Mg₅Ca₂Si₃ [#99] by r²SCAN => electronic DOS in a window of about ±0.2 eV centered on the Fermi energy 0.216 states/eV per atom
CuBaSb [#194] by HSE => theoretical band gap Eg 0.2 eV
SnAlBa₂P [#11] by PET-OMat-S (machine-learned potential) => Voigt–Reuss–Hill shear modulus 15.43 GPa, Hill-averaged Young's modulus 38.98 GPa, polycrystalline Poisson's ratio ν (Hill average) 0.264, polycrystalline longitudinal sound velocity 3.386 km/s, transverse sound velocity vt of the polycrystalline aggregate 1.919 km/s, θD from the mean sound velocity 192.8 K
Fr3RbK2Bi2 [P3m1] by mBEEF (remark: doubtful: it includes the strain energy of another functional's geometry) => formation enthalpy -0.4 eV per atom
GaAu [#62] by HISS (remark: doubtful: it relaxed to a cell whose proportions differ from the given one's by over 8%) => atomic volume 18 A^3/atom [measured: volume = 17.14 Å³/atom (diffraction)]
AlTiN₂ [#156] by HSE => electronic DOS in a window of about ±0.4 eV centered on the Fermi energy 0.299 states/eV per atom
C15 CaPd2 [Fd-3m] by MACE-MPA-0 (machine-learned potential) => frequency of the lowest Γ-point optical mode (negative values denote imaginary frequencies) 66.76 cm^-1
Ti₃TaP₂ [#107] by DFT-LDA (remark: doubtful: the average over energy may be far from the value at the Fermi level itself, and can even change the other way) => electronic DOS in a window of about ±0.2 eV centered on the Fermi energy 0.614 states/eV per atom